Benchmark for Ce5Sn3 (I4/mcm)

### Volume
| source | value | notes |
|---|---|---|
| r2SCAN | 31.27 Å³/atom | calculated |
| r2SCAN+rVV10 | 30.65 Å³/atom | calculated |
| experiment | 30.59 Å³/atom | diffraction |
| experiment | 30.68 Å³/atom | diffraction |